{"formula": "CoCuSc2", "sg": "P4/mmm", "xc": "r2SCAN", "bulk resistivity times mean free path along the axis where the product is largest [×10⁻¹⁶ Ω m²]": 25.7}
{"formula": "Mg(SCN)2·4H2O", "sg": "P2_1/c", "measured": "volume = 12.83 Å³/atom (diffraction)", "xc": "r²SCAN+rVV10", "mean atomic volume [Å3/atom]": 11.9}
{"formula": "As3La2Pd4Zn", "sg": "P-4m2", "xc": "r2SCAN", "mean interband ε″ (800–2500 nm)": 28}
{"formula": "Al4Sn9Sr7", "sg": "Fmm2", "xc": "r2SCAN", "formation energy from the elements [eV/atom]": -0.54}
{"formula": "Ca3CoN3", "sg": "Cmcm", "xc": "r²SCAN shifted to the HSE06 gap", "index of refraction along a at a wavelength of 589 nm": 3.67, "real part of the refractive index for E ∥ b at 589 nm": 3.02, "c-axis refractive index at 589 nm": 2.37}
{"formula": "FrK2O8P2Yb", "sg": "P-3m1", "xc": "r2SCAN", "potassium 3p occupation number per atom": 6.0, "occupied K 3p band center relative to the valence band maximum [eV]": -12.02, "ytterbium 5d occupation number per atom": 1.3, "occupied Yb 5d band center relative to the valence band maximum [eV]": -3.78, "ytterbium 4f occupation number per atom": 13, "occupied Yb 4f band center relative to the valence band maximum [eV]": -1.26}
{"formula": "SSeZr", "sg": "Pmn2_1", "xc": "r²SCAN+rVV10", "hole eff. mass (c direction) [m0]": 0.46, "mh* along a [m0]": 0.61, "hole effective mass along b [m0]": 1.1}
{"formula": "CuMg2N", "sg": "Cmcm", "xc": "r2SCAN", "single-crystal elastic constant C44 [GPa]": 40.3, "single-crystal elastic constant C55 [GPa]": 59.8, "single-crystal elastic constant C66 [GPa]": 40.0}
{"formula": "SrGe2", "sg": "Pnma", "xc": "r²SCAN shifted to the HSE06 gap", "index of refraction along a at a wavelength of 589 nm": 4.62, "real part of the refractive index for E ∥ b at 589 nm": 4.59, "c-axis refractive index at 589 nm": 5.06}
{"formula": "TlFeCl4", "sg": "P21/m", "xc": "r²SCAN+U+rVV10 shifted to the HSE06 gap", "RI at 589 nm (vibration direction 11° from b)": 1.95, "refractive index at 589 nm at 39° to the c axis": 1.96, "refractive index for 589 nm light polarised at an angle of 47° to the a-axis": 2.02}
{"formula": "Ga2Sm", "sg": "P6/mmm", "xc": "r2SCAN", "small-sphere absorption in water over the 400–700 nm range [μm²/μm³]": 13, "small-sphere absorption in water over the 700–1350 nm range [μm²/μm³]": 6.7}
{"formula": "CuNiZn2", "sg": "P4/mmm", "xc": "r2SCAN", "formation energy from the elements [eV/atom]": -0.17}
{"formula": "AsBrCaYb", "sg": "R3m", "xc": "r²SCAN+rVV10", "small-sphere absorption in water over the 400–700 nm range [μm²/μm³]": 6.8, "small-sphere absorption in water over the 700–1350 nm range [μm²/μm³]": 4.6}
{"formula": "AuN2Sc3", "sg": "P6_3/mmc", "xc": "r2SCAN", "real part of the dielectric function at 633 nm": -2.4, "ε″(633 nm)": 10}
{"formula": "GaHfPdRu", "sg": "I-4m2", "xc": "r2SCAN", "real part of the dielectric function at 633 nm": 5.5, "ε″(633 nm)": 19}
{"formula": "AgHf4N3", "sg": "R-3m", "xc": "HSE06", "calculated band-gap energy (incl. SOC) [eV]": 0.00}
{"formula": "Ti6NiAl2", "sg": "P-62m", "xc": "r2SCAN", "shortest Ti–Ni bond length [Å]": 2.44, "shortest Ti–Al bond length [Å]": 2.74}
{"formula": "Al10CaRu2", "sg": "Cmcm", "xc": "r2SCAN", "L*": 81, "CIELAB a*": -2, "b* (CIELAB color)": -1, "colour coordinate C* (CIELAB)": 2}
{"formula": "NiTe4Ti2", "sg": "C2/m", "xc": "r2SCAN", "tellurium 5p occupation number per atom": 4.5, "Te 5p-band center vs. EF (occupied states) [eV]": -3.56}
{"formula": "Pd5Zn2In", "sg": "Pbam", "xc": "r2SCAN", "In quadrupolar coupling constant CQ (absolute value) [MHz]": 150, "highest zero-field quadrupole resonance frequency of the In nuclei [MHz]": 24.2}
{"formula": "HgO24P6Zr4", "sg": "R-3", "xc": "r2SCAN", "average Bader volume of Hg [Å^3]": 21.2, "average Bader volume of Zr [Å^3]": 10.1, "average Bader volume of P [Å^3]": 2.8, "average Bader volume of O [Å^3]": 16.8}
{"formula": "Li2MnSnO4", "sg": "I-4m2", "xc": "r²SCAN+U", "total magnetic moment per atom [μB/atom]": 0.00}
{"formula": "NH4BAsO4F", "sg": "Cc", "xc": "r²SCAN+rVV10 shifted to the HSE06 gap", "real part of the refractive index for E ∥ b at 589 nm": 1.59, "refractive index for 589 nm light polarised at an angle of 12° to the a-axis": 1.59, "refractive index at 589 nm at 11° to the c axis": 1.62}
{"formula": "Br2Cl2U", "sg": "C2/m", "xc": "r²SCAN+rVV10", "effective electron mass in the b direction [m0]": 4.0, "effective electron mass in the a direction [m0]": 8.5}
{"formula": "Fe4Pd4Rh", "sg": "I4/mmm", "xc": "r2SCAN", "average Fe Bader charge [e]": 0.52, "average Rh Bader charge [e]": -0.29, "average Pd Bader charge [e]": -0.44}
{"formula": "CdClO2Sb", "sg": "P2_1/m", "xc": "r2SCAN", "mean atomic volume [Å3/atom]": 18.1}
{"formula": "Ni3PZn2", "sg": "R-3m", "xc": "r2SCAN", "average Ni Bader charge [e]": -0.13, "average Zn Bader charge [e]": 0.45, "average P Bader charge [e]": -0.50}
{"formula": "Ca2RhSn2", "sg": "C2/m", "xc": "r2SCAN", "average Bader volume of Ca [Å^3]": 15.2, "average Bader volume of Rh [Å^3]": 27.7, "average Bader volume of Sn [Å^3]": 34.6}
{"formula": "Br6KNaPa", "sg": "P-31c", "xc": "r²SCAN+rVV10", "Pa-projected spin moment magnitude from a calculation with spin-orbit coupling [μB]": 0.90, "total spin mag. moment incl. SO coupling [μB per formula unit]": 0.94}
{"formula": "TiZn5Zr2", "sg": "I4/mmm", "xc": "r2SCAN", "ε2^inter(3 eV)": 14, "ε2^inter(5 eV)": 8.8}
{"formula": "LuSbI6", "sg": "C2", "xc": "r²SCAN+rVV10", "effective electron mass at 5° to the [101] direction [m0]": 0.60, "effective electron mass in the b direction [m0]": 3.0, "effective electron mass at 4° to the [10−1] direction [m0]": 3.8}
{"formula": "Cr2O8UV", "sg": "Cmmm", "xc": "r²SCAN+U", "hole eff. mass (c direction) [m0]": 1.5, "hole effective mass along b [m0]": 1.9, "mh* along a [m0]": 4.5}